Computed values

According to WC, a freestanding sheet of nickel oxide (NiO) (uniaxial strain ε_yy = -1.2%, y in-plane and ⊥ shortest lattice vector) has a net magnetization of 0.51 μ_B/atom.
At the PBEsol level, tetragonal Ba2TiSnO6 (P4/mmm) ((001) biaxial strain, ε = -1%) shows an energy difference ΔE with respect to the unstrained lattice of 2.822 meV atom⁻¹ and a direction-averaged in-plane stress σ_ip (positive for tension) of -3.463 GPa.
According to PBEsol, monoclinic Li7Mn4CoO12 (C2) ((001) biaxial strain, ε = -1%) (remark: not the ground state) has an average volume per atom of 8.2 Å³/atom.
At the r2SCAN level, orthorhombic WMo3Te8 (Pmm2) (remark: doubtful) shows an average electron effective mass of 0.54 m₀.
According to LDA, monoclinic MoCrBi4 (C2) has a density of states within about 0.4 eV of the Fermi energy of 0.899 states/eV per atom and a highest spin moment of any atom of 2.903 μ_B.
At the r2SCAN+rVV10 level, CdSnO2 (P4/nmm) shows a hole eff. mass (directional harmonic avg.) of 0.622 m₀.
At the MACE-MPA-0 (machine-learned potential) level, trigonal Sn2Ge3Pb3 (P3m1) shows an average volume per atom of 33.2 Å³/atom.
According to PBEsol, Cu2InGaO4 (P-3m1) (-2.4% uniaxial strain along [1-100]) has a wavenumber of the lowest-lying optical phonon at the Brillouin zone centre (negative if imaginary) of 41.92 1/cm.
At the PBEsol level, Co3Au3Sn2 (Amm2) shows a formation energy per atom of 0.16 eV atom⁻¹.
At the PBE level, PtIrGeSi (Pmn21) (+1% uniaxial strain along [010]) shows an average volume per atom of 15.7 Å³/atom.
According to non-SCC DFTB+LJ (tight binding), a freestanding sheet of molybdenum disulfide (MoS2) (uniaxial strain ε_yy = +1%, y in-plane and ⊥ shortest lattice vector) has a wavenumber of the lowest-lying optical phonon at the Brillouin zone centre (negative if imaginary) of 479.1 1/cm.
At the PBE+D3(BJ) level, monoclinic antimony selenide (Sb2Se3) (C2/m) shows an average volume per atom of 26.1 Å³/atom. Measurements on Sb2Se3 (Pnma) find a volume of 26.92 Å³/atom (diffraction).
According to SCAN, In4Se3 (R-3m) (on the lattice of Bi4Se3) has a density of states within about 0.2 eV of the Fermi energy of 0.402 states/eV per atom.
At the PBE+U level, hexagonal Gd3Sm2Si10 (P6/mmm) shows a formation energy per atom of -0.53 eV atom⁻¹.
According to SevenNet-0 (machine-learned potential), brookite TiO2 (Pbca) (+0.5% biaxial strain in the (001) plane) has an energy difference ΔE with respect to the unstrained lattice of 0.478 meV atom⁻¹ and a direction-averaged in-plane stress σ_ip (positive for tension) of 1.329 GPa.
According to PBE+D3(BJ), orthorhombic Al3B3N4P2 (Amm2) has a calculated VBM–CBM gap of 0.96 eV.
According to PBEsol, tetragonal cobalt(II) fluoride (CoF2) (P42/mnm) (remark: doubtful) has a mean nearest-neighbor separation of 1.993 Å, a unit cell dimension c of 3.167 Å and a mean Co-site bond distance (CN = 6) of 2.029 Å. In experiments on it, a = 4.696, c = 3.179 Å (293 K, diffraction).
According to PBEsol, In2AlGaO6 (Imm2) has a calculated VBM–CBM gap of 2.16 eV.
According to PBE, cubic BaHfAl4 (F-43m) ((111) biaxial strain, ε = +1%) has a lattice constant a of 8.015 Å, a theoretical density of 5.467 g/cm^3, a mean nearest-neighbor separation of 2.967 Å, a shortest Al–neighbor distance in the first coordination shell of 2.804 Å, a maximum distance from Al to its first-shell neighbors of 2.875 Å and a relative change in the (111) interplanar spacing of -0.879 %.
At the LDA level, rhombohedral Au4C2Ge (R3m) shows a formation energy per atom of 1.20 eV atom⁻¹.
According to PBE, cubic perovskite barium ruthenate (+2.25% [110]/[001] shear strain) (remark: doubtful) has an energy difference ΔE with respect to the unstrained lattice of 1.843 meV atom⁻¹ and a shear stress τ of 1.940 GPa.
At the PBEsol level, rock-salt LaN (Fm-3m) shows a G_H of 69.42 GPa, a Young's modulus (Voigt–Reuss–Hill average) of 176.8 GPa, an elastic stiffness coefficient c11 of 221.9 GPa, an elastic stiffness coefficient c12 of 84.23 GPa and an elastic stiffness coefficient c44 of 69.82 GPa.
At the PET-OMat-S+D3(BJ) (machine-learned potential) level, MgMnTe2 (P3m1) (remark: not the ground state) shows an elastic stiffness coefficient c44 of 7.76 GPa.
According to r2SCAN+rVV10, monoclinic WMoSSe3 (Cm) (+1.8% [010]/[100] shear strain) (remark: doubtful: the k-points may have missed a band edge, or a crossing of bands) has a calculated VBM–CBM gap of 0.86 eV.